Simulation summary

compound & space group & case & theory & remark & result & experiment \\
\hline
AlGa2In5N8 & P3m1 & neutral gallium vacancy (VGa) (site 2 of 2), vs. pure elements, 48 atoms/cell & BEEF-vdW & doubtful: it includes the strain energy of another functional's geometry & formation energy E_f 6.41 eV & - \\
In3PAs2 & P63mc & neutral arsenic vacancy (VAs) (site 1 of 2), cell size N_atoms = 36 & HSE & - & computed largest gap near EF 0.228 eV; computed highest occupied to lowest unoccupied eigenvalue gap 0.000 eV; total magnetic moment per cell 1 μ_B; maximum local spin moment 0.092 μ_B & undoped In3PAs2 (alloy, F-43m): band gap = 0.7 eV (0 K, transmission edge and photoluminescence) \\
barium pyroselenite (BaSe2O5) & C2/c & - & rVV10 & - & bulk modulus K 32 GPa & - \\
BaGa2Si2 & Cmcm & (100) surface, 6.4 Å film & DFT-LDA & - & work function φ 3.83 eV & - \\
Hg3Cd3S2Se4 & P1 & - & PET-OMAD-S (machine-learned potential) & - & volume 27.2 Å^3/atom & - \\
Bi2Te3-type indium sesquitelluride & - & indium-site sodium (NaIn), site fraction 1/14 & r²SCAN & doubtful: the cells may differ in a second way, such as a distortion that only some of them made, so their differences needn't come from the stated change & electronic density of states near the Fermi level (within about 0.4 eV) 0.372 states/eV per atom & - \\
PbSnCd2PAs3 & P1 & - & BEEF-vdW & - & volume 30.1 Å^3/atom & - \\
Sb6S4Se2Te3 & Cm & 2D sheet, 2-layer-thick film & r2SCAN+rVV10 & doubtful & ionisation energy 4.84 eV & - \\
Cr4TaTi & F-43m & titanium-site manganese (MnTi), site fraction 1/4 & r²SCAN & - & electronic density of states near the Fermi level (within about 0.4 eV) 0.659 states/eV per atom; spin polarization near the Fermi level 14.79 %; total magnetic moment per cell 4.415 μ_B; maximum local spin moment 3.650 μ_B & - \\
Ti2ZrHfN4 & R-3m & nitrogen-site oxygen (ON) (next to 3 Hf and 3 Ti), 25% O-doped & HSE & - & electronic density of states near the Fermi level (within about 0.4 eV) 0.327 states/eV per atom & - \\
C15 Al2Pu & - & neutral plutonium vacancy (VPu), cell size N_atoms = 24 & HSE & - & computed highest occupied to lowest unoccupied eigenvalue gap 0.000 eV; total magnetic moment per cell 6 μ_B; maximum local spin moment 5.455 μ_B & - \\
(110)-oriented AgNiPt4 surface & P4/mmm & 5.8 Å thick & DFT-LDA & doubtful: it includes the strain energy of another functional's geometry & surface energy 2.62 J/m2 & - \\
Zn4Cd3MgO8 & Pm & cadmium-site gallium (GaCd) (site 3 of 3), site fraction 1/6 & GGA-PBEsol & - & substitutional energy -1.89 eV & - \\
Zr2TiHfO2 & Pm & - & MACE-MPA-0 (machine-learned potential) & - & volume 15.0 Å^3/atom & - \\
FeAl6 & Cmcm & - & r2SCAN-L & - & electronic density of states near the Fermi level (within about 0.4 eV) 0.328 states/eV per atom & - \\
ZnCdO2 & Pna21 & - & HSE & - & computed band gap Eg 1.61 eV & - \\
Mo2Rh2Pt5 & C2/m & - & PET-OMat-S (machine-learned potential) & - & enthalpy of formation -0.28 eV per atom & - \\
La2AsTe & R-3m & - & optB88-vdW & - & computed band gap Eg 0.00 eV & - \\
Sc2Sr2BaO6 & I4/mmm & - & DD-RSH-CAM & - & computed largest gap near EF 4.769 eV; computed highest occupied to lowest unoccupied eigenvalue gap 4.769 eV & - \\
Bi2HgRb2Cs2 & R-3m & - & GGA-PBEsol & doubtful & static dielectric constant ε0 9.1 & - \\
(100)-oriented Ca4BaTe5 surface & C2/m & 13.1 Å thick & PBEsol+D3 & doubtful: it includes the strain energy of another functional's geometry & surface energy 0.89 J/m2 & - \\
Ti3CAsN & P-3m1 & nitrogen-site sulfur (SN), site fraction 1/8 & HSE & doubtful: it includes the strain energy of another functional's geometry & substitutional energy 2.21 eV & - \\
Ni2Pt & C2/m & - & N12 & - & electronic density of states near the Fermi level (within about 0.2 eV) 1.593 states/eV per atom; spin polarization near the Fermi level -61.06 %; maximum local spin moment 0.636 μ_B & - \\
GeBi2Te4 & R-3m & germanium-site gold (AuGe), site fraction 1/4 & r2SCAN+rVV10 & - & substitutional energy 0.68 eV & - \\